Calculated properties

[DFT (r2SCAN)] CaScS2F (P4/nmm) (remark: without LO-TO splitting): top zone-centre optical mode = 464 cm^-1
[r2SCAN+rVV10] LaYTe3 (Cmcm) (remark: without LO-TO splitting): top zone-centre optical mode = 189 cm^-1
[r2SCAN+rVV10] ordered Sr0.5Ca0.5P (P-62m) (remark: without LO-TO splitting): top zone-centre optical mode = 424 cm^-1
[DFT (r2SCAN)] rubidium hexacyanocobaltate(III) (P2_1/c) (remark: without LO-TO splitting): top zone-centre optical mode = 2206 cm^-1
[DFT (r2SCAN)] CuPtF6 (P-1) (remark: without LO-TO splitting): top zone-centre optical mode = 590 cm^-1
[r2SCAN+rVV10] ordered Mg0.5Cd0.5Te (Pm) (remark: without LO-TO splitting): top zone-centre optical mode = 273 cm^-1
[DFT (r2SCAN)] In(SeO3)F (P-1) (remark: without LO-TO splitting): top zone-centre optical mode = 875 cm^-1
[DFT (r2SCAN)] Sr3Zr2O7 (I4/mmm) (remark: has imaginary modes; without LO-TO splitting): top zone-centre optical mode = 724 cm^-1
[DFT (r2SCAN)] Na2CuP4O12 (C2/c) (remark: without LO-TO splitting): top zone-centre optical mode = 1309 cm^-1
[DFT (r2SCAN)] Zn3Sn2O7 (Cmc2_1) (remark: without LO-TO splitting): top zone-centre optical mode = 691 cm^-1
[DFT (r2SCAN)] G-phase Hf6Co7Al16 (remark: without LO-TO splitting): top zone-centre optical mode = 412 cm^-1
[DFT (r2SCAN)] BaBiO(BO3) (Pnma) (remark: without LO-TO splitting): top zone-centre optical mode = 1302 cm^-1
[DFT (r2SCAN)] Ga2GeS4 (Cccm) (remark: has imaginary modes; without LO-TO splitting): top zone-centre optical mode = 413 cm^-1
[DFT (r2SCAN)] AuInGeSe3 (Cmcm) (remark: has imaginary modes; without LO-TO splitting): top zone-centre optical mode = 224 cm^-1
[DFT (r2SCAN)] LiAgV2O4F4 (P2/c) (remark: without LO-TO splitting): top zone-centre optical mode = 977 cm^-1
[DFT (r2SCAN)] Ag6(PF6)F6 (R-3) (remark: without LO-TO splitting): top zone-centre optical mode = 790 cm^-1
[DFT (r2SCAN)] Ba3Sr2CaO6 (C2/m) (remark: without LO-TO splitting): top zone-centre optical mode = 420 cm^-1
[DFT (r2SCAN)] Tl3ScF6 (Fm-3m) (remark: has imaginary modes; without LO-TO splitting): top zone-centre optical mode = 529 cm^-1
[r2SCAN+U] Co(SO4)F (P-1) (remark: without LO-TO splitting): top zone-centre optical mode = 1156 cm^-1
[DFT (r2SCAN)] Cs3MgH5 (I4/mcm) (remark: without LO-TO splitting): top zone-centre optical mode = 1330 cm^-1
[r2SCAN+U] Ta2VO6 (C2/m) (remark: without LO-TO splitting): top zone-centre optical mode = 846 cm^-1
[DFT (r2SCAN)] γ-barium pentafluoroaluminate (remark: without LO-TO splitting): top zone-centre optical mode = 731 cm^-1
[DFT (r2SCAN)] ordered CaSn0.5Ge0.5N2 (Pmn2_1) (remark: without LO-TO splitting): top zone-centre optical mode = 761 cm^-1
[DFT (r2SCAN)] Ti5Si4 (P4_12_12) (remark: without LO-TO splitting): top zone-centre optical mode = 465 cm^-1
[DFT (r2SCAN)] Ag2Ga2GeO6 (C2/m) (remark: without LO-TO splitting): top zone-centre optical mode = 672 cm^-1
[r2SCAN+rVV10] Na3Sr3GaAs4 (P63mc) (remark: without LO-TO splitting): top zone-centre optical mode = 233 cm^-1
[r2SCAN+U] Na3Fe5O9 (C2/c) (remark: without LO-TO splitting): top zone-centre optical mode = 741 cm^-1
[r2SCAN+U] LiNiAsO4 (Pnma) (remark: without LO-TO splitting): top zone-centre optical mode = 885 cm^-1
[DFT (r2SCAN)] 6H-zinc sulfide (remark: without LO-TO splitting): top zone-centre optical mode = 341 cm^-1 [expt.: ZnS (F-43m): highest zone-centre phonon 277 cm⁻¹ (Raman scattering at room temperature)]
[DFT (r2SCAN)] Mg2Pd3O8 (C2/m) (remark: without LO-TO splitting): top zone-centre optical mode = 676 cm^-1
[DFT (r2SCAN)] BaFe2P2 (I4/mmm) (remark: without LO-TO splitting): top zone-centre optical mode = 353 cm^-1
[DFT (r2SCAN)] InAl2F9 (P321) (remark: without LO-TO splitting): top zone-centre optical mode = 714 cm^-1